Calculated properties

- trigonal Zn2AsBr (P3m1, no. 156), ε_biax = +3% in the (11-20) plane: LDA cell volume per atom 24.6 Å³ per atom
- Ta3TiC4 (Pmmm): LDA cell volume per atom 10.5 Å³ per atom
- Pd$_{2}$Al$_{3}$ (P$\bar{3}$m1, trigonal), on the lattice of Al3Ni2: PBE nearest-neighbor distance averaged over all atoms 2.397 angstrom, mean distance between the palladium site and the 11 closest atoms 2.571 angstrom
- InAuEu (Pnma, orthorhombic): PBE+U total magnetic moment per atom 2.39 μB per atom
- MnBO3 (R-3): LDA total magnetic moment per atom 0.20 μB per atom
- TiSnBa$_{2}$O$_{6}$ (Fm$\bar{3}$m, cubic), +2% uniaxial strain along [001], other dimensions held: PBEsol nearest-neighbor distance averaged over all atoms 2.173 angstrom, shortest center-to-vertex distance in the Sn coordination polyhedron 2.083 angstrom, longest Sn bond length in the first coordination shell 2.121 angstrom
- Al$_{4}$NPSb$_{2}$ (R3m, rhombohedral): PET-OMat-S (machine-learned potential) (remark: without LO-TO splitting) top zone-centre optical mode 689 cm⁻¹
- Sc8Se3Te (P3m1): r²SCAN+D3(BJ) average DOS within approximately ±0.4 eV of the Fermi level 0.905 states/eV per atom
- CdHgSeTe (I-4m2): Stillinger-Weber (force field) C$_{44}$ 23.17 GPa, ν$_{H}$ 0.315, longitudinal wave speed c$_{L}$ in a polycrystal 3.225 km s⁻¹, transverse elastic wave velocity in the polycrystal 1.676 km s⁻¹, Debye temperature from elastic constants 178.2 K
- coloradoite (HgTe): r2SCAN cell volume per atom 35.5 Å³ per atom; vs expt.: volume = 33.85 Å³/atom (diffraction)
- WTe2, sheet: PBEsol computed energy band gap 1.03 eV
- TiLaO$_{3}$ (I4/mcm, tetragonal): vdW-DF density of states at the Fermi energy 0.533 states/eV per atom